We ran LC-ωPBE on Na2In2SiS6 (space group Cc) (on the r2SCAN structure) and found that its calculated lowest direct bandgap is 8.55 eV. In the lab, it shows a band gap of 3.27 eV (monoclinic). We ran optB88-vdW on NaInSe2 (space group R-3m) and found that its calculated lowest direct bandgap is 1.08 eV. We ran r²SCAN, corrected for spin-orbit coupling on KIO4 (space group I41/a) and found that its calculated lowest direct bandgap is 3.16 eV. We ran G0W0 from r²SCAN, plus r²SCAN's shift by spin-orbit coupling on BiCdO2Cl (space group P21/m, #11) (using the r2SCAN-rVV10 relaxed structure) and found that its calculated lowest direct bandgap is 4.64 eV. We ran r²SCAN+rVV10 on α-NaVO3 and found that its calculated lowest direct bandgap is 3.62 eV. Experimentally, it has a band gap of 3.1 eV (powder, 295 K, diffuse reflectance). When Hg7InS6Cl5 (space group P-1, #2) is calculated with MS2, the calculated lowest direct bandgap is 1.90 eV. When LiH (space group Fm-3m) (on the r2SCAN structure) is calculated with G0W0 from PBE, the calculated lowest direct bandgap is 5.01 eV. We ran DD-r²SCANH on CsTbCdSe3 (space group Cmcm, #63) (using the r2SCAN-rVV10 relaxed structure) (remark: 4f levels left out) and found that its calculated lowest direct bandgap is 3.77 eV. When it is measured, the band gap is 2.6 eV (single crystal, (001) face). We ran PBE0 on orthorhombic SiP (space group Cmc21) (on the r2SCAN+rVV10 structure) and found that its calculated lowest direct bandgap is 2.66 eV. Experiment gives it a band gap of 1.71 eV. We ran G0W0 from HSE06 on zinc-blende AlSb (using the r2SCAN-rVV10 relaxed structure) and found that its calculated lowest direct bandgap is 2.62 eV. In the lab, it shows a smallest direct gap of 2.21 eV (298 K). When Rb2Cu2TiS4 (space group P42/mcm, #132) is calculated with DFT (PBEsol), the calculated lowest direct bandgap is 1.83 eV. When AgCd2GaS4 (space group Pmn21, #31) (geometry optimized with r2SCAN) is calculated with r²SCAN0, the calculated lowest direct bandgap is 3.16 eV. Experiment gives AgCd2GaS4 (Pmn21) a band gap of 2.28 eV (single crystal, 297 K, optical absorption edge). We ran hybrid DFT (HSE06) on Na3AlF6 (space group P21/c) and found that its calculated lowest direct bandgap is 9.23 eV. When RbCuZrSe3 (space group Cmcm, #63) is calculated with r²SCAN+D4, the calculated lowest direct bandgap is 0.50 eV. As measured, it has a band gap of 0.95 eV (diffuse reflectance). We ran DFT-LDA on lithiophilite (LiMnPO4) and found that its calculated lowest direct bandgap is 1.89 eV. When Pb2MnO4 (space group P-421c, #114) is calculated with hybrid DFT (HSE06), the calculated lowest direct bandgap is 2.62 eV.